- Na3LiSr2O4 (Cm), +2% biaxial strain in the (100) plane, other dimensions held: r2SCAN mean distance to the nearest neighbour 2.284 Å, shortest distance from O to its first shell of neighbours 1.978 Å, longest distance from O to its first shell of neighbours 2.668 Å
- AgAlSiSe4 (I-4), +2% uniaxial strain along [001]: PBEsol lowest optical phonon at the zone centre (negative if imaginary) 52.39 cm⁻¹, mean electronic relative permittivity 7.591, long-wavelength refractive index (mean over directions) 2.755, birefringence (extraordinary less ordinary index) -0.016
- Ag2Ga2S3Te (#5), -1.5% biaxial strain in the (001) plane: LDA energy relative to the unstrained cell 2.412 meV/atom, mean in-plane stress, positive in tension -1.132 GPa
- CoTeI (#59), at 2 GPa: HSE06 computed band gap 0.00 eV
- BaGeAs2O8 (#12), +0.5% biaxial strain in the (001) plane: DD-r²SCANH computed smallest direct gap 7.130 eV
- PtGeS2Se (#12): optB88-vdW volume 23.3 Å³ per atom
- Mg2AuAg (Fm-3m), started as Fm-3m: PET-OMAD-S (machine-learned potential) volume 17.4 Å³ per atom
- NaGeNO (#59): RPA@r²SCAN formation energy -0.95 eV per atom
- InBi (F-43m): r²SCAN+D3(BJ) formation energy -0.06 eV per atom
- Sn2Ge3Si3 (#6): N12 formation energy 0.11 eV per atom
- BaCuSn (#44): PBEsol volume 26.5 Å³ per atom
- HfO2 (#29), -3% biaxial strain in the (001) plane: r2SCAN (remark: without LO-TO splitting) highest zone-center phonon frequency 787 cm⁻¹ [experiment: unstrained HfO2 (P21/c): highest zone-centre phonon = 773 cm⁻¹ (Raman scattering)]
- ZrPdNiSn (F-43m): LDA density of states within about 0.2 eV of the Fermi level 0.526 states/eV per atom, mean Fermi velocity 4.149 10⁵ m/s
- Zn2GeTe4 (#121): MACE-MPA-0 (machine-learned potential) volume 31.9 Å³ per atom
- Rb2NaInI4 (#10): r²SCAN+SOC formation energy -1.45 eV per atom
- In2SnGeTe4 (P2/m): PBEsol density of states within about 0.2 eV of the Fermi level 0.431 states/eV per atom, shear modulus (Hill average) 15.82 GPa, Young's modulus (Hill average) 42.85 GPa, Poisson's ratio (Hill average) 0.354, longitudinal speed of sound in a polycrystal 3.234 km/s, transverse speed of sound in a polycrystal 1.536 km/s
- Ta2Zr2MoP5 (#187): HSE06 (remark: doubtful: it includes the strain energy of another functional's geometry) formation energy -1.06 eV per atom
- Tl2SbBi (#122): HSE06 computed band gap 0.00 eV
- Mg2Al2S3Te2 (P-3m1), -1.6% biaxial strain in the (0001) plane: r²SCAN+D3(BJ) lowest optical phonon at the zone centre (negative if imaginary) 31.96 cm⁻¹
- YCuAu4 (#160): r2SCAN resistivity times mean free path, ρλ (along c) 20.79 10⁻¹⁶ Ω m²
- Ag2CdPbO4 (I-42m): HSEsol density of states within about 0.4 eV of the Fermi level 0.246 states/eV per atom
- Ta2Li (#11): PBEsol (remark: without LO-TO splitting) highest zone-center phonon frequency 390 cm⁻¹
- Ca2BiSb2 (#71): HISS (remark: without LO-TO splitting) highest zone-center phonon frequency 183 cm⁻¹
- CaZnO2 (P3121): PBEsol bulk modulus 111 GPa